DFT results

## geikielite (MgTiO₃) (No. 148)
a learned potential, at 300 K with vibrations, on a structure that the potential relaxed and DFT didn't results
MLIP atomic volume at 300 K with phonon contributions: 10.26 Å3/atom
measured: volume = 10.25 Å³/atom (diffraction)

## orthorhombic Tb₂Pt₃Al₅ (No. 36)
r2SCAN with the coupling to phonons results
Sommerfeld constant γ from r2SCAN: 15.34 mJ/(mol K²)

## Hg3SeS2 (Cc)
Boltzmann equation in r2SCAN results
mean fractional phonon linewidth ⟨Γ/ω⟩ at T = 300 K from r²SCAN: 12.3 %

## triclinic CuNbO₃F (No. 2), temperature: 300
Boltzmann equation in the hybrid HSE06 results
remark: without scattering by spins
mean phonon thermal conductivity at 300 K from Boltzmann transport with the HSE06 hybrid functional: 5.42 W m⁻¹ K⁻¹
smallest eigenvalue of κ_lat (HSE06, phonon BTE, T = 300 K): 2.37 W m⁻¹ K⁻¹
lattice thermal conductivity anisotropy ratio κ_max/κ_min at 300 K (BTE, HSE06): 3.01